Calculated properties

In3PAsSb in Imm2 / r²SCAN / computed smallest direct gap 0.148 eV
γ-lithium aluminum oxide(001) surface, 9.4 Å film / HSE06 / computed smallest direct gap 5.460 eV
InAlN2 in R3m / HSE06@PBE / computed smallest direct gap 1.905 eV; vs experiment: Al0.5In0.5N (alloy, wurtzite, P63mc): optical gap = 2.56 eV (film, sputtered on sapphire, degenerate n-type 10^20-10^21 cm-3, Burstein-Moss shifted)
monoclinic HfSSe in C2/m, atomically thin sheet, 2 layers / PBE / computed smallest direct gap 0.695 eV
rhombohedral Zn₂SeTe(11-20) surface in R3m, 6.2 Å film / HSE06@PBE / computed smallest direct gap 2.648 eV; vs experiment: bulk ZnSe0.5Te0.5 (alloy, F-43m): band gap = 2.3 eV
rhombohedral HfSiC₂ in R3m / HSE06@PBE / computed smallest direct gap 2.117 eV
rock-salt SrSe in Fm-3m, (110) surface, 13.2 Å film / PBE0@PBE / computed smallest direct gap 3.466 eV; vs experiment: bulk SrSe (NaCl structure, Fm-3m): smallest direct gap = 4.47 eV (2 K, at X)
Pt2GeCO2 in Pc, (010) surface, 10.8 Å film / HSE06@PBE / computed smallest direct gap 1.116 eV
orthorhombic Hg₂ZnTeS₂(100) surface in Imm2, 8.6 Å film / HSE06 / computed smallest direct gap 2.035 eV
MgCd2C3N6 in C2/m, (010) surface, 5.2 Å film / PBEsol / computed smallest direct gap 2.379 eV
tetragonal MgTa₂O₆ (magnesium tantalate) in P4₂/mnm, (001)-oriented surface, 18.4 Å film / HSE06@PBE / computed smallest direct gap 4.713 eV; vs experiment: bulk MgTa2O6 (P42/mnm): band gap = 4.28 eV (absorption edge in optical transmission)
ZnSiCS, (11-20)-oriented slab, about 8 Å thick (on the ordered crystal's own axes), with Te for the outermost S / PBE / computed smallest direct gap 0.655 eV